Computed values

We ran PW91 on the (001) surface of titania(B) (12.5 Å film) and found that its ionization potential is 6.77 eV. Measurements on TiO2 (P42/mnm) find an ionisation energy of 7.36 eV (single crystal, (001) face, photoelectron spectroscopy).
We ran PBE0@PBE on the (11-20) surface of trigonal CdZrCSe (P3m1) (6.0 Å film) and found that its ionization potential is 4.25 eV.
We ran r2SCAN+D3(BJ)-ATM on the (10-10) surface of trigonal ordered CuIn0.5Al0.5O2 (P-3m1) (13.3 Å film) and found that its ionization potential is 4.82 eV.
We ran rev-vdW-DF2 on a sheet of WMoSeTe3 (C2/m) (1 layer) (remark: doubtful) and found that its ionization potential is 5.21 eV.
We ran DFT (LDA) on the (010) surface of Pb5SSe2Te2 (R3m) (6.6 Å film) and found that its ionization potential is 4.80 eV.
We ran DFT-PBE on a sheet of MoW2S3Te3 (remark: doubtful) and found that its ionization potential is 5.73 eV.
When a (100) film of YPO4 (about 10 Å thick, with Se for the outermost O) is calculated with DFT (LDA), the ionization potential is 4.59 eV.
We ran DFT-PBEsol on a sheet of Mo3SeS5 (remark: doubtful) and found that its ionization potential is 6.05 eV.